Simulation summary

Q: What does PET-MAD-S 1.6 (machine-learned potential) give for fcc Ca [Fm-3m]?
A: The shear modulus (Hill average) is 10.81 GPa, the Young's modulus (Hill average) is 26.94 GPa, the elastic constant C11 is 23.94 GPa, the elastic constant C12 is 14.57 GPa, the elastic constant C44 is 18.72 GPa and the Poisson's ratio (Hill average) is 0.246.
In experiments on Ca (Fm-3m), the shear modulus is 8 GPa, the Young's modulus is 20 GPa (fcc), the C11 is 22.8 GPa (single crystal), the C12 is 18.2 GPa, the C44 is 16.3 GPa (fcc, single crystal, 295 K) and the Poisson's ratio is 0.3 (polycrystal, 298 K).

Q: What does PET-OMAD-S (machine-learned potential) give for AlBN2 [P-4m2]?
A: The shear modulus (Hill average) is 165.2 GPa, the Young's modulus (Hill average) is 409.5 GPa, the highest zone-centre vibration of the computed cell is 919.7 cm⁻¹, the Poisson's ratio (Hill average) is 0.239, the longitudinal speed of sound in a polycrystal is 11.93 km/s and the transverse speed of sound in a polycrystal is 6.984 km/s.

Q: What does PBEsol give for zinc-blende CdTe [F-43m]?
A: The shear modulus (Hill average) is 14.09 GPa, the Young's modulus (Hill average) is 37.99 GPa, the elastic constant C11 is 53.10 GPa, the elastic constant C12 is 36.03 GPa and the elastic constant C44 is 19.71 GPa.
As measured, CdTe (F-43m) has a shear modulus of 14.2 GPa, a Young's modulus of 36.5 GPa (polycrystal, 298 K, hot-pressed), a C11 of 53.8 GPa (single crystal, 300 K), a C12 of 36.5 GPa (zinc blende) and a C44 of 20.61 GPa (zinc blende, 77 K).

Q: What does LDA give for AlBNAs [R3m]?
A: The shear modulus (Hill average) is 106.2 GPa, the Young's modulus (Hill average) is 260.7 GPa, the elastic constant C11 is 348.6 GPa, the elastic constant C12 is 77.76 GPa and the elastic constant C13 is 54.22 GPa.

Task: estimate the PET-OMAD-S (machine-learned potential) result for geikielite (MgO3Ti) [R-3] (at 5 gigapascals).
Answer: shear modulus (Hill average) 92.37 GPa, Young's modulus (Hill average) 238.6 GPa, elastic constant C11 349.1 GPa, elastic constant C12 163.0 GPa, elastic constant C13 111.5 GPa and elastic constant C33 274.3 GPa

Q: What does PBEsol give for C2PtRb2 [P-3m1]?
A: The shear modulus (Hill average) is 17.88 GPa, the Young's modulus (Hill average) is 46.71 GPa, the elastic constant C11 is 38.21 GPa, the elastic constant C12 is 18.37 GPa and the elastic constant C13 is 9.88 GPa.

Task: estimate the SevenNet-l3i5 (machine-learned potential) result for CGeMo2 [P-6m2].
Answer: shear modulus (Hill average) 66.18 GPa, Young's modulus (Hill average) 178.5 GPa, elastic constant C11 288.5 GPa, elastic constant C12 143.1 GPa, elastic constant C13 141.6 GPa and elastic constant C33 347.1 GPa

Q: What does PBEsol give for K3AgBr4 [Pm-3m]?
A: The shear modulus (Hill average) is 9.05 GPa, the Young's modulus (Hill average) is 23.68 GPa, the highest zone-centre vibration of the computed cell is 158.8 cm⁻¹, the Poisson's ratio (Hill average) is 0.309, the longitudinal speed of sound in a polycrystal is 3.010 km/s and the transverse speed of sound in a polycrystal is 1.584 km/s.

Task: estimate the PBEsol result for ordered Ga0.5Al0.5N [P4/mmm].
Answer: shear modulus (Hill average) 185.9 GPa, Young's modulus (Hill average) 446.7 GPa, elastic constant C11 547.5 GPa, elastic constant C12 28.87 GPa and elastic constant C13 172.2 GPa

Q: What does PBEsol give for B2 CaPd?
A: The shear modulus (Hill average) is 21.16 GPa, the Young's modulus (Hill average) is 57.11 GPa, the elastic constant C11 is 79.79 GPa, the elastic constant C12 is 55.22 GPa, the elastic constant C44 is 30.44 GPa and the Poisson's ratio (Hill average) is 0.350.

Task: estimate the PBEsol result for rutile GeO2.
Answer: shear modulus (Hill average) 132.4 GPa, Young's modulus (Hill average) 333.1 GPa, elastic constant C11 290.8 GPa, elastic constant C12 172.3 GPa, elastic constant C13 166.7 GPa and elastic constant C33 535.6 GPa
As measured, it has a shear modulus of 150.8 GPa (rutile structure, 298 K, isotropic average), a Young's modulus of 378 GPa (tetragonal), a C11 of 337.2 GPa (rutile structure, 298 K), a C12 of 188.2 GPa (rutile structure, 298 K), a C13 of 187.4 GPa (rutile structure, 298 K) and a C33 of 599.4 GPa (rutile structure, 298 K).

Q: What does PET-MAD-S 1.6 (machine-learned potential) give for TiSiC2 [P-4m2]?
A: The shear modulus (Hill average) is 81.90 GPa, the Young's modulus (Hill average) is 214.8 GPa, the elastic constant C11 is 359.4 GPa, the elastic constant C12 is 71.21 GPa, the elastic constant C13 is 142.1 GPa and the elastic constant C33 is 276.3 GPa.

Task: estimate the PET-MAD-S 1.6 (machine-learned potential) result for hcp Lu.
Answer: shear modulus (Hill average) 20.12 GPa, Young's modulus (Hill average) 52.06 GPa, elastic constant C11 69.72 GPa, elastic constant C12 35.04 GPa, elastic constant C13 23.57 GPa and elastic constant C33 75.65 GPa
In experiments on it, the shear modulus is 27.2 GPa (single crystal, Hill average of measured single-crystal constants), the Young's modulus is 68.4 GPa (hcp, 300 K), the C11 is 88.06 GPa (hcp, single crystal, 198 K), the C12 is 32 GPa (single crystal, ultrasonic), the C13 is 28 GPa (hcp, single crystal, 300 K, adiabatic) and the C33 is 80.86 GPa (hcp, single crystal, 300 K).

Q: What does PET-OMAD-S (machine-learned potential) give for B8NP7 [P3m1]?
A: The shear modulus (Hill average) is 152.2 GPa, the Young's modulus (Hill average) is 355.1 GPa, the highest zone-centre vibration of the computed cell is 848.5 cm⁻¹, the energy of mixing from BN and BP in the P63mc structure is 154.6 meV/atom, the Poisson's ratio (Hill average) is 0.166 and the Vickers hardness (empirical estimate) is 22.99 GPa.

Q: What does PET-OMAD-S (machine-learned potential) give for chalcopyrite CdSiAs2 [I-42d]?
A: The shear modulus (Hill average) is 31.24 GPa, the Young's modulus (Hill average) is 80.81 GPa, the elastic constant C11 is 96.31 GPa, the elastic constant C12 is 51.98 GPa, the elastic constant C13 is 51.06 GPa and the elastic constant C33 is 86.48 GPa.

Q: What does SevenNet-0 (machine-learned potential) give for Al3CuNi [P3m1]?
A: The shear modulus (Hill average) is 34.40 GPa, the Young's modulus (Hill average) is 94.63 GPa, the elastic constant C11 is 171.5 GPa, the elastic constant C12 is 108.3 GPa, the elastic constant C13 is 92.00 GPa and the elastic constant C33 is 215.4 GPa.

Task: estimate the PET-OMat-S (machine-learned potential) result for Cu2Na [P6/mmm].
Answer: shear modulus (Hill average) 16.54 GPa, Young's modulus (Hill average) 42.39 GPa, elastic constant C11 87.81 GPa, elastic constant C12 49.56 GPa, elastic constant C13 25.50 GPa and elastic constant C33 20.97 GPa

Q: What does PBEsol give for 2H-Si?
A: The shear modulus (Hill average) is 60.03 GPa, the Young's modulus (Hill average) is 148.5 GPa, the energy relative to the diamond structure is 9.50 meV/atom, the Poisson's ratio (Hill average) is 0.237 and the Vickers hardness (empirical estimate) is 9.064 GPa.
Experiment gives Si (Fd-3m) a shear modulus of 63.7 GPa (300 K, sqrt(C44(C11-C12)/2) from single-crystal constants) and a Young's modulus of 165 GPa (bulk). Experiment gives Si (diamond, Fd-3m) a Knoop hardness of 1150 kgf/mm² (300 K). Experiment gives Si (phase not stated) a Poisson's ratio of 0.22 (isotropic average).

Task: estimate the PET-OMAD-S (machine-learned potential) result for ordered Sn0.875Si0.125 [P-43m].
Answer: shear modulus (Hill average) 17.65 GPa, Young's modulus (Hill average) 46.64 GPa, highest zone-centre vibration of the computed cell 296.3 cm⁻¹, energy of mixing from Sn and Si in the Fd-3m structure 52.42 meV/atom, Poisson's ratio (Hill average) 0.321 and Vickers hardness (empirical estimate) 2.665 GPa

Q: What does PBEsol give for N2ScY [R3m]?
A: The shear modulus (Hill average) is 33.21 GPa, the Young's modulus (Hill average) is 91.86 GPa, the elastic constant C11 is 191.4 GPa, the elastic constant C12 is 103.1 GPa and the elastic constant C13 is 92.42 GPa.

Q: What does PET-OMAD-S (machine-learned potential) give for CaCdO2 [P4/mmm]?
A: The shear modulus (Hill average) is 63.55 GPa, the Young's modulus (Hill average) is 162.6 GPa, the highest zone-centre vibration of the computed cell is 395.5 cm⁻¹, the energy of mixing from CdO and CaO in the Fm-3m structure is -14.33 meV/atom, the Poisson's ratio (Hill average) is 0.279 and the longitudinal speed of sound in a polycrystal is 5.982 km/s.

Q: What does PBEsol give for F6K2MgZn [Fm-3m]?
A: The shear modulus (Hill average) is 41.06 GPa, the Young's modulus (Hill average) is 104.7 GPa, the highest zone-centre vibration of the computed cell is 516.9 cm⁻¹, the energy of mixing from KZnF3 and KMgF3 in the Pm-3m structure is 1.336 meV/atom, the Poisson's ratio (Hill average) is 0.274 and the longitudinal speed of sound in a polycrystal is 6.056 km/s.

Task: estimate the PET-OMAD-S (machine-learned potential) result for ZnCdTe2 [P-4m2].
Answer: shear modulus (Hill average) 18.10 GPa, Young's modulus (Hill average) 47.55 GPa, highest zone-centre vibration of the computed cell 173.5 cm⁻¹, energy of mixing from CdTe and ZnTe in the F-43m structure 10.37 meV/atom, Poisson's ratio (Hill average) 0.313 and longitudinal speed of sound in a polycrystal 3.390 km/s

Task: estimate the PBE result for Na2O [Fm-3m].
Answer: shear modulus (Hill average) 30.10 GPa, Young's modulus (Hill average) 73.99 GPa, elastic constant C11 102.5 GPa, elastic constant C12 17.05 GPa and elastic constant C44 23.74 GPa

Q: What does PBEsol give for zinc-blende GaAs [F-43m]?
A: The shear modulus (Hill average) is 42.96 GPa, the Young's modulus (Hill average) is 106.9 GPa, the elastic constant C11 is 109.6 GPa, the elastic constant C12 is 49.78 GPa and the elastic constant C44 is 54.73 GPa.
In the lab, it shows a shear modulus of 46.6 GPa, a Young's modulus of 117 GPa, a C11 of 119.04 GPa (zincblende, single crystal, 298 K, adiabatic), a C12 of 53.2 GPa and a C44 of 59 GPa (cubic, single crystal, 298 K, adiabatic).

Task: estimate the PET-OMAD-S (machine-learned potential) result for antifluorite Li2S (at 5 gigapascals).
Answer: shear modulus (Hill average) 40.36 GPa, Young's modulus (Hill average) 99.09 GPa, elastic constant C11 110.0 GPa, elastic constant C12 35.90 GPa, elastic constant C44 42.74 GPa and Poisson's ratio (Hill average) 0.228

Task: estimate the PET-OMAD-S (machine-learned potential) result for tetragonal PtS (at 10 gigapascals).
Answer: shear modulus (Hill average) 25.88 GPa, Young's modulus (Hill average) 74.20 GPa, elastic constant C11 224.4 GPa, elastic constant C12 113.0 GPa, elastic constant C13 195.5 GPa and elastic constant C33 405.8 GPa

Q: What does PBEsol give for sphalerite SeZn (uniaxially strained by +2% along [111])?
A: The shear modulus (Hill average) is 28.67 GPa, the Young's modulus (Hill average) is 74.62 GPa, the energy relative to the unstrained cell is 2.364 meV/atom, the Poisson's ratio (Hill average) is 0.301 and the longitudinal speed of sound in a polycrystal is 4.355 km/s.
In experiments on unstrained SeZn (F-43m), the shear modulus is 29.1 GPa, the Young's modulus is 69 GPa, the Poisson's ratio is 0.29 and the longitudinal speed of sound is 4.37 km/s.

Task: estimate the MACE-MPA-0 (machine-learned potential) result for HfSiW [I4mm].
Answer: shear modulus (Hill average) 61.07 GPa, Young's modulus (Hill average) 164.0 GPa, elastic constant C11 279.1 GPa, elastic constant C12 178.1 GPa, elastic constant C13 138.3 GPa and elastic constant C33 176.2 GPa

Task: estimate the PBEsol result for BaMg2P2 [P-3m1].
Answer: shear modulus (Hill average) 39.50 GPa, Young's modulus (Hill average) 95.60 GPa, elastic constant C11 103.2 GPa, elastic constant C12 31.03 GPa and elastic constant C13 30.34 GPa

Q: What does SevenNet-0 (machine-learned potential) give for NbSiC2 [P-4m2]?
A: The shear modulus (Hill average) is 49.91 GPa, the Young's modulus (Hill average) is 135.7 GPa, the elastic constant C11 is 277.9 GPa, the elastic constant C12 is 80.04 GPa, the elastic constant C13 is 135.6 GPa and the elastic constant C33 is 196.3 GPa.

Q: What does PET-MAD-S 1.6 (machine-learned potential) give for MoN3W2 [P-6m2]?
A: The shear modulus (Hill average) is 120.9 GPa, the Young's modulus (Hill average) is 322.1 GPa, the elastic constant C11 is 505.8 GPa, the elastic constant C12 is 198.3 GPa, the elastic constant C13 is 223.5 GPa and the elastic constant C33 is 592.7 GPa.